rhombohedral Ga3 O6 Sc1 [R3] | MACE-MPA-0 (machine-learned potential) | volume: 10.8 A^3/atom
GeBiSbTe4 [P2] | PET-OMat-S (machine-learned potential) | volume: 34.4 A^3/atom
orthorhombic Nb1 S8 Ta1 V2 [Immm] | MACE-MPA-0 (machine-learned potential) | volume: 19.0 A^3/atom
hexagonal Co3 Ge1 Si2 Ti3 [P-6] | MACE-MPA-0 (machine-learned potential) | volume: 13.2 A^3/atom
HfTiGe2Si2 [C2] | GGA-PBEsol | volume: 15.7 A^3/atom
α-tin selenide [Pnma] | optB86b-vdW | volume: 27.0 A^3/atom; vs lab value: SnSe (Fm-3m): volume = 27.27 Å³/atom (diffraction)
Rb2PdBiAs [Amm2] | LDA | volume: 31.6 A^3/atom
orthorhombic ordered W<sub>0.5</sub>Mo<sub>0.5</sub>O<sub>3</sub> [Pmc2<sub>1</sub>] | rVV10 | volume: 12.9 A^3/atom
monoclinic Al1 In2 N6 Sc3 [P2/m] | r²SCAN | volume: 11.4 A^3/atom
monoclinic Fe6 Mn1 [C2/m] | PET-OMat-S (machine-learned potential) | volume: 11.3 A^3/atom
tetragonal Ba3 O5 Sn1 [I4/mcm] | r²SCAN | volume: 18.5 A^3/atom
tetragonal Ca2 Ge2 Mg1 Pb1 [P-4m2] | PBEsol+D3(BJ) | volume: 25.8 A^3/atom
rutile WO2 [P42/mnm] | r²SCAN | volume: 11.0 A^3/atom; vs lab value: WO2 (P21/c): volume = 11.09 Å³/atom (diffraction)
ScIn3O6 [R3] | GGA-PBEsol | volume: 12.5 A^3/atom
TaVNbTe6 [Cm] | MACE-MPA-0 (machine-learned potential) | volume: 27.1 A^3/atom
tetragonal Co1 Nb1 Ni1 Si2 [I-4m2] | GGA-PBEsol | volume: 12.6 A^3/atom
Pb2SnSe2S [Fmm2] | MACE-MPA-0 (machine-learned potential) | volume: 28.4 A^3/atom
luzonite-type InGa3P4 [P-43m] | MACE-MPA-0 (machine-learned potential) | volume: 22.4 A^3/atom
monoclinic ordered SnS<sub>1.5</sub>Se<sub>0.5</sub> [Cm] | r²SCAN+D3(BJ) | volume: 23.8 A^3/atom
Nb3CN2 [P-6m2] | SevenNet-l3i5 (machine-learned potential) | volume: 11.4 A^3/atom
trigonal Al1 In1 N3 Sc1 [P3m1] | PET-MAD-S 1.6 (machine-learned potential) | volume: 10.7 A^3/atom
tetragonal Hf1 O6 Sn1 Sr2 [P4/m] | GGA-PBE | volume: 14.0 A^3/atom
monoclinic As4 Eu3 P2 Zn6 [C2/m] | MACE-MPA-0 (machine-learned potential) | volume: 21.4 A^3/atom
zinc rhodium oxide spinel | SevenNet-l3i5 (machine-learned potential) | volume: 11.6 A^3/atom; vs lab value: volume = 11.12 Å³/atom (diffraction)